With HSE, we obtain for Cs₂Pt (Fm3̄m) a theoretical direct band gap of 2.258 eV.
With SevenNet-0 (machine-learned potential), we obtain for Mn2Ge (P63/mmc) (+1% biaxial strain in the (0001) plane, other dimensions held) (remark: without LO-TO splitting) a top zone-centre optical mode of 216 cm-1.
Calculations on SrCaO₄ (C2) (-3% biaxial strain in the (001) plane) with r²SCAN-L yield a theoretical E_g of 2.91 eV.
With GGA-PBEsol, we obtain for Ca₄Cu₄SbAs₃ (I4mm) (at 10 GPa) a cell volume per atom of 17.6 Å^3/atom.
Calculations on TiCr₃N₄ (Pm3̄m) with BEEF-vdW (remark: not the ground state) yield a cell volume per atom of 9.2 Å^3/atom.
Calculations on L12 Pt3Ag (Pm-3m) with BEEF-vdW yield a cell volume per atom of 16.4 Å^3/atom. When it is measured, the volume is 14.83 Å³/atom (diffraction).
Calculations on Zn4S2SeTe (I-4) with DFT-LDA yield a Debye temperature Θ_D from the average sound velocity of 301.1 K.
With DFT-LDA, we obtain for InGaBP3 (Cm) (remark: doubtful: it includes the strain energy of another functional's geometry) a formation energy from the elements of -0.19 eV/atom.
With r²SCAN, we obtain for Ta₃N₂ (R3̄c) a formation energy from the elements of -1.06 eV/atom.
With GGA-PBEsol, we obtain for NbZr2C (Cmcm) (+3% biaxial strain in the (010) plane) a lowest zone-center optical phonon frequency (negative if imaginary) of 39.12 cm-1.
With SevenNet-l3i5 (machine-learned potential), we obtain for NaScCdH₆ (P6̄) (remark: without LO-TO splitting) a top zone-centre optical mode of 1266 cm-1.
Calculations on RuGe₂ (C2/m) with PET-OMAD-S (machine-learned potential) yield a cell volume per atom of 15.2 Å^3/atom.
Calculations on MoHfTaC₃ (Imm2) with GGA-PBEsol yield an aggregate compressional wave velocity V_P of 6.911 km/s, a polycrystalline shear wave velocity of 4.085 km/s and a Debye temperature Θ_D from the average sound velocity of 605.2 K.
With HSE, we obtain for Mo₄Cr (P1̄) a cell volume per atom of 14.6 Å^3/atom.
Calculations on BaO2 (Fm-3m) with RPA@r²SCAN (remark: doubtful: it includes the strain energy of another functional's geometry) yield a formation energy from the elements of -1.36 eV/atom. As measured, BaO2 (I4/mmm) has a formation enthalpy of -634.2 kJ/mol (298 K, Kubaschewski thermochemical tables).
Calculations on MgCd₃S₂Se₂ (R3m) with mTASK yield a theoretical direct band gap of 1.604 eV.